| Compound | Symmetry | Case | Functional | Remark | Magnetic moment [μB/atom] | experiment |
|---|---|---|---|---|---|---|
| hexagonal uranium copper germanide UCuGe(11-20) surface | #187 | 8.2 Å thick film | DFT-LDA | - | 0.79 | - |
| Fe2O3 | R-3c | (0001) surface, 6.6 Å film | GGA-PBEsol | - | 0.93 | - |
| cubic MnNiSn intermetallic | #216 | (110) slab, 4.1 Å thick film | r2SCAN+rVV10 | - | 1.45 | - |
| tetragonal praseodymium manganese germanide PrMn2Ge2 | #139 | - | r2SCAN meta-GGA | - | 2.06 | saturation moment per atom = 0.78 μB (ThCr2Si2 type, powder, 4.2 K, at 20 kOe, Faraday method) |
| orthorhombic FeIrCo4 intermetallic | #47 | - | GGA-PBEsol | not the ground state | 1.33 | - |
| Co | P6/mmm | (0001) surface, 10.4 Å film | GGA-PBEsol | - | 1.66 | - |
| Mn4Ru4Rh4Si3Ge | P-43m | - | GGA-PBEsol | - | 1.00 | - |
| cubic TaMnCo2 intermetallic | #225 | (110) slab, 4.2 Å thick film | vdW-DF-C09 | - | 1.10 | - |
| Co2Pt | C2/m | - | GGA-PBEsol | - | 1.27 | - |
| quaternary Heusler CoFeCrGe | - | - | OFR2 | - | 0.75 | saturation moment per atom = 0.75 μB (polycrystal, 5 K, M(H) in a PPMS) |
| HfZrV2S8 | C2/m | sheet, 2 layers | r2SCAN meta-GGA | - | 0.17 | - |
| tetragonal samarium manganese silicide SmMnSi(100) surface | #129 | 3.9 Å thick film | PBEsol+SOC | - | 2.98 | - |
| tetragonal Mn2Pd3 intermetallic | #139 | (101) slab, 9.0 Å thick film | HSE06 hybrid DFT | not the ground state | 1.95 | - |
| Fe3In4 | C2/m | - | HSE03 | - | 1.09 | - |
| Rb3NiO2 | - | (100) film, about 9 Å thick, with Cs for the outermost Rb | MS-B86bl | - | 0.17 | - |
| orthorhombic uranium oxide U3O8 | #65 | - | PBEsol+U | - | 0.18 | - |